{"compound": "MgCN₂", "space_group": "R3̄m", "method": "DFT (PBEsol)", "elastic stiffness coefficient c33 [GPa]": 387.1, "elastic stiffness coefficient c44 [GPa]": 2.38, "Poisson's ratio (Voigt–Reuss–Hill average)": 0.387}
{"compound": "GaInN₂", "space_group": "R3̄m", "method": "DFT (PBEsol)", "elastic stiffness coefficient c33 [GPa]": 415.8, "elastic stiffness coefficient c44 [GPa]": 108.0, "Poisson's ratio (Voigt–Reuss–Hill average)": 0.266, "polycrystalline longitudinal sound velocity [km/s]": 6.569, "transverse elastic wave velocity in the polycrystal [km/s]": 3.711, "θ_D^el [K]": 552.7}
{"compound": "tetragonal GeO₂", "method": "DFT (PBEsol)", "elastic stiffness coefficient c33 [GPa]": 534.3, "elastic stiffness coefficient c44 [GPa]": 140.9, "Poisson's ratio (Voigt–Reuss–Hill average)": 0.260, "polycrystalline longitudinal sound velocity [km/s]": 8.111, "transverse elastic wave velocity in the polycrystal [km/s]": 4.622, "θ_D^el [K]": 723.7, "experiment": "C33 599.4 GPa (rutile structure, 298 K), C44 161.5 GPa (single crystal, ultrasonics), Poisson's ratio 0.26 (tetragonal), longitudinal speed of sound 8.56 km/s (rutile, 293 K, Hill average of single-crystal elastic constants, ultrasonic pulse), transverse speed of sound 4.9 km/s (rutile, 298 K), Debye temperature 870 K (tetragonal)"}
{"compound": "α-GeTe", "space_group": "R3m", "method": "DFT (PBEsol)", "elastic stiffness coefficient c33 [GPa]": 56.82, "elastic stiffness coefficient c44 [GPa]": 41.53, "Poisson's ratio (Voigt–Reuss–Hill average)": 0.198, "polycrystalline longitudinal sound velocity [km/s]": 3.740, "transverse elastic wave velocity in the polycrystal [km/s]": 2.296, "θ_D^el [K]": 254.2, "experiment": "Poisson's ratio 0.25 (rhombohedral, ceramic, 300 K, derived from ultrasonic sound velocities), longitudinal speed of sound 3.3 km/s (polycrystal, resonant ultrasound spectroscopy), transverse speed of sound 1.8 km/s (polycrystal, resonant ultrasound spectroscopy), Debye temperature 166 K (calorimetric, low-temperature limit)"}